With HSE06+D3(BJ), we obtain for ordered Sb2S0.5Se1.5Te (space group R3m) a volume of 26.5 Å³/atom.
With DFT-PBEsol, we obtain for MoPt (space group Amm2) a volume of 15.0 Å³/atom.
With DFT-HSE06, we obtain for LaGaOSeS (space group P21/m) a bulk modulus of 78 GPa.
Calculations on GaAl2P3 (space group P3m1) (+1% uniaxial strain parallel to [0001]) with DFT-PBEsol (remark: without LO-TO splitting) yield a highest zone-center phonon of 435 cm-1.
Calculations on W2NbC2Si (space group Cm) with r2SCAN+D3(BJ) yield a volume of 12.4 Å³/atom.
With WC, we obtain for CaLi2In (space group Fm-3m) a formation energy of -0.31 eV/atom.
Calculations on Pd9InSb2 (space group P-3m1) with DFT-HSE06 yield a theoretical band gap of 0.00 eV.
Experimentally, Ge3N4 (Fd-3m) at ambient pressure has a refractive index of 2.4 (Brillouin scattering combined with laser ultrasonics). With DFT-r2SCAN, we obtain for γ-Ge3N4 (space group Fd-3m) (at 2.5 GPa) a lowest optical phonon at the zone centre (negative if imaginary) of 157.0 cm⁻¹, a mean electronic relative permittivity of 6.239, a long-wavelength refractive index (mean over directions) of 2.498 and a birefringence (extraordinary less ordinary index) of 0.000.
With MN15-L, we obtain for BiCuSeO (space group P4/nmm) (-0.75% (001) biaxial strain) a theoretical smallest direct gap of 0.988 eV.
With DFT-PBEsol, we obtain for rutile-type iridium(IV) oxide (+2% [110] uniaxial strain, lateral dimensions fixed) an electron-phonon coupling constant λ of 0.159 and an electrons' mean free path at 300 K of 15.29 nm.
Calculations on NiZrO3 (space group R-3) with PBEsol+SOC yield a largest spin moment on one atom of 1.548 μB and a largest orbital moment on one atom, in size of 0.158 μB.
With DFT-PBEsol, we obtain for Ca4MnFeN4 (space group Cm) (remark: not the ground state) a formation energy of -0.84 eV/atom.
Calculations on BaGeS2 (space group Pm) with DFT-PBEsol yield an electron effective mass of 0.72 m_e.
With DFT-PBEsol, we obtain for lithium metatitanate (space group Cmmm) an electron effective mass of 0.88 m_e.
With DFT-HSE06, we obtain for MgRuO4 (space group Pnc2) (+0.8% (001) biaxial strain) (remark: doubtful: it relaxed to a cell whose proportions differ from the given one's by over 8%) a volume of 10.7 Å³/atom.
Calculations on Ta2Ni4Al3Ge3 (space group I4/mmm) with DFT-PBEsol yield a volume of 13.3 Å³/atom.
Calculations on TiV2Cu (space group F-43m) with DFT-r2SCAN yield an electron-phonon coupling constant λ of 0.481 and an electrons' mean free path at 300 K of 2.512 nm.
In the lab, P (orthorhombic A17 black phosphorus, Cmce) shows a highest zone-centre phonon of 467 cm⁻¹ (Raman). Calculations on elemental phosphorus (space group P2/m) with HSE06+D3(BJ) (remark: without LO-TO splitting) yield a highest zone-center phonon of 496 cm-1.
With HSE12, we obtain for RuRhP (space group F-43m) a theoretical band gap of 0.00 eV.
Calculations on Ba4N2HCl (space group R-3m) (using the Sr4N2HCl cell parameters) with PBE0 yield a lowest optical phonon at the zone centre (negative if imaginary) of 40.66 cm⁻¹.
Calculations on Ti8Pd (space group I4/mmm) with EAM (force field) (remark: doubtful: it relaxed to a cell whose proportions differ from the given one's by over 8%) yield a lowest optical phonon at the zone centre (negative if imaginary) of 26.78 cm⁻¹.
With DFT (LDA), we obtain for HfCuSn (space group P63mc) a density of states within about 0.2 eV of the Fermi level of 0.394 states/eV per atom.
With DFT-HSE06, we obtain for BaPd2Al (space group P63/mmc) a theoretical band gap of 0.00 eV.
With DFT-HSE06, we obtain for MgZn5CdTe7 (space group Cm) a volume of 30.5 Å³/atom.
Calculations on Mg3S2Se (space group Immm) with DFT-PBEsol yield a shear modulus (Hill average) of 50.93 GPa, a Young's modulus (Hill average) of 124.2 GPa, a Poisson's ratio (Hill average) of 0.220, a longitudinal speed of sound in a polycrystal of 6.586 km/s and a transverse speed of sound in a polycrystal of 3.948 km/s.
With r2SCAN+rVV10, we obtain for PbBrI (space group P21/m) (-2% (100) biaxial strain) a longest distance from Pb to its first shell of neighbours of 3.217 Å and a strain normal to the (100) plane of 2.111 %.
With SevenNet-l3i5 (machine-learned potential), we obtain for LiF2 (space group P-1) a volume of 11.6 Å³/atom.
As measured, RhP2 (P21/c) has an optical gap of 1.0 eV (powder, 298 K, approximate, diffuse reflectance). Calculations on arsenopyrite-type rhodium diphosphide with DFT-HSE06 yield a theoretical band gap of 0.00 eV.
With DFT-PBEsol, we obtain for ScPt5Si (space group P4/mmm) an elastic constant C33 of 351.5 GPa, an elastic constant C44 of 94.39 GPa, a Poisson's ratio (Hill average) of 0.313, a longitudinal speed of sound in a polycrystal of 4.718 km/s, a transverse speed of sound in a polycrystal of 2.459 km/s and an elastic Debye temperature of 329.3 K.
With DFT-PBEsol, we obtain for Ir2Al2Ge (space group P-3m1) (remark: without LO-TO splitting) a highest zone-center phonon of 360 cm-1.
With BLYP, we obtain for PoAlGaO4 (space group I-4m2) (remark: doubtful) a mean electronic relative permittivity of 3.662 and a long-wavelength refractive index (mean over directions) of 1.914.
With PET-MAD-S 1.6 (machine-learned potential), we obtain for TlPbGaCl6 (space group P3) a volume of 26.9 Å³/atom.